First-principles data

Q: What does HSE06 give for a sheet of BiSbI6 (+2% uniaxial strain along a shortest lattice vector, other dimensions held)?
A: The theoretical lowest direct bandgap is 3.005 eV.

Task: estimate the HSE06@PBE result for TaNbO5 (tantalum niobium oxide) (Cm, no. 8) (-0.75% biaxial strain parallel to (001)).
Answer: theoretical lowest direct bandgap 4.885 eV

Task: estimate the HSE06@PBE result for 6H-SiC (P63mc) (+1.5% biaxial strain in the (0001) plane, other dimensions held).
Answer: theoretical lowest direct bandgap 4.164 eV
As measured, unstrained SiC (3C, F-43m) has a smallest direct gap of 6.0 eV (298 K).

Q: What does mBJ give for Zn4S3Se (Pm)?
A: The theoretical lowest direct bandgap is 3.278 eV.

Task: estimate the WC result for InGaAl2O6 (indium gallium aluminum oxide) (R3, no. 146) (uniaxial [0001] strain of +0.8%).
Answer: theoretical lowest direct bandgap 2.942 eV

Q: What does HSEsol give for NaLiCu2Se2 (sodium lithium copper selenide) (Immm, no. 71)?
A: The theoretical lowest direct bandgap is 1.848 eV.

Task: estimate the PBE0 result for Cs2YAsSe (P-6m2, no. 187) (+1% biaxial strain parallel to (0001)) (remark: doubtful: the step to a band edge, which was taken from another method's bands, may not hold here).
Answer: theoretical lowest direct bandgap 1.251 eV

Task: estimate the GGA-PBE result for TiSi5C6 (P3m1).
Answer: theoretical lowest direct bandgap 1.396 eV

Q: What does GW (G0W0@PBE) give for AlN (aluminum nitride) (uniaxial [11-20] strain of -1.5%)?
A: The theoretical lowest direct bandgap is 5.898 eV.
In experiments on unstrained AlN (2H, P63mc), the band gap is 6.2 eV (direct).

Task: estimate the HSE06 result for cubic perovskite PbSnO3.
Answer: theoretical lowest direct bandgap 3.799 eV
In experiments on PbSnO3 (Fd-3m), the band gap is 2.8 eV (powder, UV-vis diffuse reflectance).

Q: What does PBE0 give for CdHgSnTe4 (cadmium mercury tin telluride) (I-4, no. 82)?
A: The theoretical lowest direct bandgap is 1.472 eV.

Task: estimate the GGA-PBE result for a sheet of InTe (indium telluride).
Answer: theoretical lowest direct bandgap 1.454 eV